Computed values

Compound & Symmetry & System & lab value & Functional & Remark & Result \\
\hline
BaSe3 (barium triselenide) & Cmcm & S atom occupying a Se lattice site (4-fold site), with 8.33% sulfur & undoped BaSe3 (P-421m): band gap = 1.6 eV (powder, optical absorption edge) & HISS & - & calculated widest gap in the density of states around EF 1.599 eV; calculated energy gap between occupied and unoccupied states 1.599 eV \\
BiLi2SbTe4 & P2/m & - & - & TASK & - & calculated widest gap in the density of states around EF 1.591 eV; calculated energy gap between occupied and unoccupied states 1.591 eV \\
GeIKO6 & P312 & neutral I on the Ge site, 54-atom host supercell & - & CAM-B3LYP & - & calculated widest gap in the density of states around EF 2.833 eV; calculated energy gap between occupied and unoccupied states 1.674 eV; maximum spin magnetic moment on a single atom 0.269 μB \\
Ga7InSe7Te & P1 & neutral Ga vacancy (site 3 of 7), 32-atom host supercell & - & HSE06+D3(BJ) & - & calculated widest gap in the density of states around EF 0.973 eV; calculated energy gap between occupied and unoccupied states 0.000 eV \\
Al2GeMg3O8 & Cm & neutral O vacancy (site 6 of 8), 28-atom host supercell & - & RS-DDH & doubtful & calculated widest gap in the density of states around EF 2.871 eV \\
MoSSe & P3m1 & Fe atom occupying a Mo lattice site (next to 3 S and 3 Se), 1 in every 12 substituted & MoSSe (Janus 1H monolayer, P3m1): optical gap = 1.75 eV (monolayer, 77 K, photoluminescence) & DD-RSH-CAM & doubtful & calculated widest gap in the density of states around EF 0.216 eV \\
CdHg3SeTe3 & Amm2 & Cu atom occupying a Hg lattice site (next to 1 Se and 3 Te), 1 in every 12 substituted & - & HSE06 & - & calculated widest gap in the density of states around EF 0.216 eV; calculated energy gap between occupied and unoccupied states 0.000 eV \\
Sc2Te3 (scandium(III) telluride) & C2/m & - & - & r²SCANh+SOC & - & calculated widest gap in the density of states around EF 0.429 eV; calculated energy gap between occupied and unoccupied states 0.429 eV \\
GaIn5P6 & C222 & - & - & DD-r²SCANH & - & calculated widest gap in the density of states around EF 1.675 eV; calculated energy gap between occupied and unoccupied states 1.675 eV \\
In2Li2STe3 & C2 & - & - & HISS & - & calculated widest gap in the density of states around EF 2.557 eV; calculated energy gap between occupied and unoccupied states 2.557 eV \\
M'-type yttrium tantalate & - & As atom occupying a Ta lattice site, 1 in every 4 substituted & undoped YTaO4 (P2/c): band gap = 5.1 eV (powder, absorption edge and luminescence excitation) & GW (G₀W₀@HSE06) & - & calculated widest gap in the density of states around EF 6.573 eV; calculated energy gap between occupied and unoccupied states 6.573 eV \\
Ba2LaRuO6 & P-1 & F substituting for O (site 3 of 3), 1 in 24 & - & HISS & not the ground state; doubtful & calculated widest gap in the density of states around EF 2.045 eV \\
AsB3N2 & I-4m2 & - & - & HSE06 & - & calculated widest gap in the density of states around EF 1.709 eV; calculated energy gap between occupied and unoccupied states 1.709 eV \\
As2Ge2Te5 & P-3m1 & - & - & CAM-B3LYP & - & calculated widest gap in the density of states around EF 2.405 eV; calculated energy gap between occupied and unoccupied states 2.405 eV \\
CaNO2Ta & I4/mcm & neutral Ca on the Ta site, 40-atom host supercell & undoped CaNO2Ta (orthorhombic perovskite, Pnma): band gap = 2.47 eV (powder, UV-vis diffuse reflectance) & r²SCAN+SOC & - & calculated widest gap in the density of states around EF 2.062 eV; calculated energy gap between occupied and unoccupied states 0.000 eV \\
Ba2O6SnTi & Amm2 & neutral Sn self-interstitial, 30-atom host supercell & - & HSE06 & - & calculated widest gap in the density of states around EF 2.316 eV; calculated energy gap between occupied and unoccupied states 2.316 eV \\
rhombohedral boron nitride & - & - & optical gap = 5.95 eV (3-layer polytype, 8 K, micro-photoluminescence) & r²SCANh & - & calculated widest gap in the density of states around EF 5.375 eV; calculated energy gap between occupied and unoccupied states 5.375 eV \\
calcium carbide-III & C2/m & - & - & HSE06 & - & calculated widest gap in the density of states around EF 3.587 eV; calculated energy gap between occupied and unoccupied states 3.587 eV \\
O8SiTi3 & Cm & neutral Ti vacancy (4-fold site), 36-atom host supercell & - & r2SCAN & - & calculated widest gap in the density of states around EF 2.220 eV; calculated energy gap between occupied and unoccupied states 0.586 eV \\
sillimanite (Al2O5Si) & Pnma & C atom occupying an O lattice site (next to 1 Al and 1 Si), 1 in every 20 substituted & undoped Al2O5Si (Pnma): band gap = 9.1 eV (single crystal, XPS valence edge plus core-level electron energy loss onset) & BEEF-vdW & - & calculated widest gap in the density of states around EF 1.705 eV; calculated energy gap between occupied and unoccupied states 1.705 eV \\
CrCs2I6Li & P-3m1 & - & - & HSE06 & - & calculated widest gap in the density of states around EF 1.885 eV; calculated energy gap between occupied and unoccupied states 1.885 eV; maximum spin magnetic moment on a single atom 3.303 μB \\
BeHgS2 & P-4m2 & - & - & r²SCAN+SOC & - & calculated widest gap in the density of states around EF 1.510 eV; calculated energy gap between occupied and unoccupied states 1.510 eV \\
CdIn2SeTe3 & P1 & - & - & HSE06 & - & calculated widest gap in the density of states around EF 1.694 eV; calculated energy gap between occupied and unoccupied states 1.694 eV \\
Ba3PtO4 & I4/mmm & - & - & PBEsol & - & calculated widest gap in the density of states around EF 1.708 eV; calculated energy gap between occupied and unoccupied states 1.708 eV \\
HgZn2SSe2 & Cm & - & - & HSE06 & - & calculated widest gap in the density of states around EF 1.432 eV; calculated energy gap between occupied and unoccupied states 1.432 eV \\
B-type Sc2O3 & C2/m & - & Sc2O3 (cubic, Ia-3): band gap = 6.0 eV & LDA & - & calculated widest gap in the density of states around EF 3.421 eV; calculated energy gap between occupied and unoccupied states 3.421 eV \\
cubic tin dioxide & Pa-3 & Li atom occupying a Sn lattice site, 1 in every 16 substituted & undoped SnO2 (P42/mnm): band gap = 3.6 eV (bulk) & r²SCAN+rVV10 & - & calculated widest gap in the density of states around EF 1.339 eV; calculated energy gap between occupied and unoccupied states 0.072 eV \\
Al3Ga3InSb7 & R3m & Si atom occupying a Sb lattice site (site 6 of 7), 1 in every 28 substituted & - & HSE06 & - & calculated widest gap in the density of states around EF 0.840 eV; calculated energy gap between occupied and unoccupied states 0.000 eV \\
Pb5S5SeSn & Pm & - & - & GW (G₀W₀@r²SCAN) & - & calculated widest gap in the density of states around EF 0.235 eV; calculated energy gap between occupied and unoccupied states 0.235 eV \\
ZnO2 & Pa-3 & Mg substituting for Zn, 6.25% Mg & ZnO2 (Pa-3): band gap = 4.6 eV (nanostructure, optical absorption) & GW (G₀W₀@r²SCAN) & - & calculated widest gap in the density of states around EF 5.088 eV; calculated energy gap between occupied and unoccupied states 5.088 eV \\
Al2AsGa4Sb5 & P1 & - & - & PBEsol & - & calculated widest gap in the density of states around EF 0.389 eV; calculated energy gap between occupied and unoccupied states 0.389 eV \\
HfNb3O6 & R-3 & Se atom occupying an O lattice site (3-fold site), 1 in every 24 substituted & - & DD-r²SCANH & - & calculated widest gap in the density of states around EF 2.208 eV; calculated energy gap between occupied and unoccupied states 2.208 eV \\